Hf2SnS3Se3 (P3m1) was studied in rVV10, where its second-order elastic constant C33 equals 39.71 GPa, its second-order elastic constant C44 equals 10.31 GPa and its Poisson's ratio (Hill) equals 0.246. chalcopyrite ZnGeN2 was studied in N12, where its static dielectric constant ε_0 equals 10.2. GeSb2Te4 (R3m, no. 160) (under uniaxial strain of +3% in the [11-20] direction, other dimensions fixed) was studied in rVV10 (remark: without LO-TO splitting), where its ω_max(Γ) equals 165 cm-1. In experiments on GeSb2Te4 (alloy, R-3m), the highest zone-centre phonon is 172.5 cm⁻¹ (film, Raman scattering at 633 nm). Within r2SCAN, β-Ga2O3 (+3% equibiaxial strain in (010)) (remark: without LO-TO splitting) is found to have an ω_max(Γ) of 710 cm-1. In the lab, unstrained Ga2O3 (monoclinic beta, C2/m) shows a highest zone-centre phonon of 766.9 cm⁻¹ (single crystal, 293 K, polarized micro-Raman). AuKRbAs (Ama2, no. 40) was studied in HSE06 (remark: without LO-TO splitting), where its ω_max(Γ) equals 208 cm-1. AlRhSr2 (R3m, no. 160) was studied in r²SCAN+D3(BJ)-ATM+SOC, where its ΔH_f equals -0.45 eV per atom. Within r2SCAN, RhYP (P-62m, no. 189) is found to have an electrical resistivity at 300 K of 175.1 μΩ cm. Within optPBE-vdW, K4Li4TeSe3 (Pm) is found to have an electron effective mass of 0.27 m_0. Within PBEsol, TiAlC (P4/nmm) is found to have a second-order elastic constant C33 of 180.6 GPa, a second-order elastic constant C44 of 4.98 GPa, an unscreened plasma energy averaged over polarisation directions of 5.451 eV, an unscreened plasma energy in the basal plane of 5.369 eV, a Drude plasma energy ħω_p along the c axis of 5.609 eV and a bulk resistivity × MFP, directional mean of 9.053 10⁻¹⁶ Ω m². Within r²SCAN+D3(BJ), SNF (P-42_1c, no. 114) (external pressure of 4 GPa) is found to have a relative volume variation of -13.74 %. Within HISS+SOC, Pb3Sn3S2Se4 (P-3m1) is found to have a mean atomic volume of 26.8 A^3/atom. Within HISS, GaIrGe (F-43m, no. 216) is found to have a bulk elastic modulus of 163 GPa. Within PBEsol+DMFT, Ti2BaP2 (I4/mmm, no. 139) is found to have a largest persistent d-electron local moment in the paramagnet of 0.297 Bohr magnetons, a largest instantaneous d-electron local moment of 1.639 Bohr magnetons and a mass enhancement factor of 1.254. ZnRuY2 (P4/mmm, no. 123) was studied in MACE-MPA-0 (machine-learned potential), where its softest optical mode frequency at q = 0 (negative if unstable) equals 86.75 cm-1. Within PBEsol, PbTl2Cl6 (P-3m1, no. 164) (remark: doubtful) is found to have a m_h* (harmonic average over directions) of 1.662 m_0. Sn2SrGe2 (P-3m1, no. 164) was studied in r²SCAN+D3(BJ) (remark: doubtful: it includes the strain energy of another functional's geometry), where its ΔH_f equals -0.27 eV per atom. Within HSE12, ordered In0.8Ga0.2P0.2As0.8 (R3m, no. 160) is found to have a calculated E_g^dir of 0.742 eV. Within PBEsol, Sc6N3S2O (C2/m) is found to have a near-Fermi-level density of states (DOS, window half-width ≈ 0.4 eV) of 0.294 states/eV per atom, a G_H of 108.1 GPa, a polycrystalline Young's modulus (Hill) of 264.5 GPa, a highest Γ-point phonon frequency of the simulation cell of 506.9 cm-1, a ΔE_mix vs. R-3m Sc2NO and R-3m Sc2NS of 73.77 meV per atom and a Poisson's ratio (Hill) of 0.224. InMo3 (Cmmm, no. 65) was studied in MS-PBEl, where its calculated energy band gap equals 0.00 eV. Fe3Ga (Immm) was studied in SCAN, where its near-Fermi-level density of states (DOS, window half-width ≈ 0.2 eV) equals 0.490 states/eV per atom, its average v_F equals 4.546 10⁵ m/s, its spin polarization near the Fermi level equals -34.65 % and its max. atomic spin moment m_s equals 2.634 Bohr magnetons. Experiment gives Fe3Ga (Fm-3m) an ordered moment of 1.5 μB (for Fe, 298 K, site A). B4N2AsP (Pm, no. 6) (external pressure of 1.5 GPa) was studied in HSE06 (remark: doubtful), where its calculated E_g^dir equals 1.058 eV. NaCl-type InSe (uniaxial strain ε = +3% along [001]) was studied in LDA, where its mean atomic volume equals 24.2 A^3/atom. NbW (Fd-3m, no. 227) (in the unit cell of TaNb) was studied in HSE12s, where its calculated energy band gap equals 0.00 eV. TaIrAl (I4mm) was studied in r2SCAN, where its near-Fermi-level density of states (DOS, window half-width ≈ 0.2 eV) equals 0.548 states/eV per atom, its average v_F equals 4.465 10⁵ m/s, its unscreened plasma energy averaged over polarisation directions equals 4.700 eV, its unscreened plasma energy in the basal plane equals 4.288 eV, its Drude plasma energy ħω_p along the c axis equals 5.431 eV and its bulk resistivity × MFP, directional mean equals 11.40 10⁻¹⁶ Ω m². Within HSE06+BSE, cubic AlAs (-2% equibiaxial strain in (111)) is found to have a n_BSE(589 nm) of 3.308. In the lab, unstrained AlAs (F-43m) shows a refractive index of 3.1 (approximate). TaHfCSb (P6_3mc, no. 186) was studied in PBEsol, where its near-Fermi-level density of states (DOS, window half-width ≈ 0.2 eV) equals 0.311 states/eV per atom, its G_H equals 96.40 GPa, its polycrystalline Young's modulus (Hill) equals 244.5 GPa, its second-order elastic constant C11 equals 267.9 GPa, its second-order elastic constant C12 equals 118.9 GPa and its second-order elastic constant C13 equals 127.2 GPa. Within PBEsol, ordered Cd2PtIn0.5Al0.5 (P-6m2, no. 187) is found to have a bulk elastic modulus of 112 GPa. Within PET-OMAD-S (machine-learned potential), InK2CsCl4 (P2/m, no. 10) is found to have a G_H of 7.93 GPa, a polycrystalline Young's modulus (Hill) of 20.60 GPa, a Poisson's ratio (Hill) of 0.298, a polycrystalline longitudinal sound velocity of 3.064 km/s, a v_t (polycrystal) of 1.644 km/s and a Debye temperature from elastic wave velocities of 170.3 K. In2VF4 (I4/mmm, no. 139) was studied in r2SCAN, where its softest optical mode frequency at q = 0 (negative if unstable) equals -44.53 cm-1. Within LDA, NiAs-type CuSn (+1.5% shear, axes [0001] and [11-20]) is found to have a near-Fermi-level density of states (DOS, window half-width ≈ 0.2 eV) of 0.320 states/eV per atom, an average v_F of 11.66 10⁵ m/s, an energy difference ΔE with respect to the unstrained lattice of 0.706 meV per atom and a shear stress of 0.874 GPa. Within r2SCAN, Zr2N2Se (P6_3/mmc, no. 194) (-0.5% equibiaxial strain in (0001)) (remark: without LO-TO splitting) is found to have an ω_max(Γ) of 643 cm-1. Within LDA, InCl2I (C2/m, no. 12) (remark: without LO-TO splitting) is found to have an ω_max(Γ) of 358 cm-1.